When wurtzite GaSb (space group P63mc) is calculated with PBE, the average volume per atom is 30.0 Å³ per atom.
We ran r²SCAN on GeTiO4 (space group P63mc) and found that its average volume per atom is 22.5 Å³ per atom.
We ran SevenNet-0 (machine-learned potential) on NiAl2 (space group P-3m1) and found that its average volume per atom is 13.8 Å³ per atom.
We ran PET-OMat-S (machine-learned potential) on MnZnS2 (space group Cm) (biaxially strained by -0.75% in the (010) plane) and found that its average volume per atom is 21.0 Å³ per atom.
We ran PBEsol on VMoN2 (space group P4/mmm) and found that its average volume per atom is 9.3 Å³ per atom.
We ran PBEsol on MnFe4 (space group R-3m) (remark: doubtful) and found that its average volume per atom is 9.9 Å³ per atom.
We ran PBEsol on TaVS5 (space group Pm) and found that its average volume per atom is 20.0 Å³ per atom.
We ran r²SCAN on InGaSb2 (space group P3m1) and found that its average volume per atom is 32.0 Å³ per atom.
When Mo2SSeTe2 (space group P3m1) is calculated with LDA, the average volume per atom is 20.7 Å³ per atom.
We ran PBE on LaBiAl2O6 (space group I-42m) (biaxially strained by +1.5% in the (001) plane) and found that its average volume per atom is 11.3 Å³ per atom.
We ran MACE-MPA-0 (machine-learned potential) on WReP4 (space group Cm) and found that its average volume per atom is 14.3 Å³ per atom.
We ran MACE-MPA-0 (machine-learned potential) on Ba2SrIrO6 (space group Fm-3m) (remark: not the ground state) and found that its average volume per atom is 16.3 Å³ per atom. In the lab, Ba2SrIrO6 (R-3m) shows a volume of 15.63 Å³/atom (298 K, diffraction).
We ran PET-OMat-S (machine-learned potential) on ZrTiCoSi2 (space group I-4m2) and found that its average volume per atom is 15.3 Å³ per atom.
We ran PET-OMat-S (machine-learned potential) on Mg2Cd3SeTe4 (space group Cm) (+3% uniaxial strain along [010]) and found that its average volume per atom is 34.3 Å³ per atom.
We ran PBE on InAlSb2 (space group R3m) and found that its average volume per atom is 33.2 Å³ per atom.
We ran PET-MAD-S 1.6 (machine-learned potential) on η2-AlCu (biaxially strained by +2.4% in the (100) plane) and found that its average volume per atom is 14.2 Å³ per atom. Experimentally, unstrained AlCu (C2/m) has a volume of 14.03 Å³/atom (diffraction).
When YScAlN3 (space group Imm2) is calculated with PET-OMat-S (machine-learned potential), the average volume per atom is 11.8 Å³ per atom.
We ran PET-OMAD-S (machine-learned potential) on FeCoAs2 (space group Pmn21) (biaxially strained by -1.2% in the (001) plane) and found that its average volume per atom is 12.7 Å³ per atom.
We ran PBE on CsMgF3 (space group Pm-3m) (uniaxially strained by -1.5% along [111]) and found that its average volume per atom is 15.3 Å³ per atom.
When ZrTiO4 (space group Pc) is calculated with MACE-MPA-0 (machine-learned potential), the average volume per atom is 11.4 Å³ per atom.
We ran PBE+U on CsMn2F6 (space group Fd-3m) and found that its average volume per atom is 17.4 Å³ per atom.
When Mo2Co3Ni3 (space group Pmmm) is calculated with PBEsol, the average volume per atom is 11.3 Å³ per atom.
We ran PBEsol on AgCuN (space group P63/mmc) (starting from the P63/mmc structure) and found that its average volume per atom is 12.5 Å³ per atom.
When 3R-TaS2 (at a pressure of 1 GPa) is calculated with LDA, the average volume per atom is 17.8 Å³ per atom. In experiments on TaS2 (Fmm2) at ambient pressure, the volume is 35.06 Å³/atom (diffraction).
When columbite-type SnO2 is calculated with LDA+U, the average volume per atom is 11.9 Å³ per atom. In experiments on SnO2 (P42/mnm), the volume is 11.92 Å³/atom (diffraction).
When In3AlAs4 (space group Cc) is calculated with LDA, the average volume per atom is 26.1 Å³ per atom.
We ran PBEsol on AlTaN2O (space group Fmmm) and found that its average volume per atom is 11.8 Å³ per atom.
We ran rVV10 on SnPbSeTe (space group R3m) and found that its average volume per atom is 32.1 Å³ per atom.
We ran LDA on WMoSe4 (space group P-6m2) (+0.8% biaxial strain in the (0001) plane) and found that its average volume per atom is 19.6 Å³ per atom.
We ran PBE on Al3As2Sb (space group Imm2) and found that its average volume per atom is 25.6 Å³ per atom.
We ran PBEsol on W2CuAl5 (space group P4/mmm) and found that its average volume per atom is 14.5 Å³ per atom.
When PbTi2SnO6 (space group P4/mmm) (at a pressure of 1.5 GPa) is calculated with PBEsol, the average volume per atom is 11.9 Å³ per atom.